{"compound": "lithium silver bismuth bromide Li2AgBiBr6", "space_group": "R3", "system": "biaxial ε∥ = +3%, (0001) plane", "method": "r²SCAN", "average volume per atom [Å³ per atom]": 28.5}
{"compound": "Sn3Si5", "space_group": "R3m", "method": "MS1", "average volume per atom [Å³ per atom]": 25.5}
{"compound": "strontium calcium indium arsenide SrCa2In2As4", "space_group": "C2/m", "method": "HSE", "average volume per atom [Å³ per atom]": 29.3}
{"compound": "FeB-type hafnium monosilicide", "system": "P = 7.5 GPa", "measured": "HfSi (Pnma) at ambient pressure: volume = 16.97 Å³/atom (diffraction)", "method": "GGA-PBEsol", "average volume per atom [Å³ per atom]": 16.0}
{"compound": "PdNiBi intermetallic", "space_group": "P-62m", "method": "DFT-LDA", "average volume per atom [Å³ per atom]": 16.8}
{"compound": "2H-tantalum(IV) selenide", "system": "ε_[1-100] = -0.8%, uniaxial", "measured": "unstrained TaSe2 (P63/mmc): volume = 21.58 Å³/atom (diffraction)", "method": "rev-vdW-DF2", "average volume per atom [Å³ per atom]": 22.5}
{"compound": "Cd2Sn4Se5Te", "space_group": "P3m1", "method": "GGA-PBEsol", "average volume per atom [Å³ per atom]": 25.8}
{"compound": "Ga2AlB2As5", "space_group": "Cm", "method": "B3LYP", "average volume per atom [Å³ per atom]": 19.6}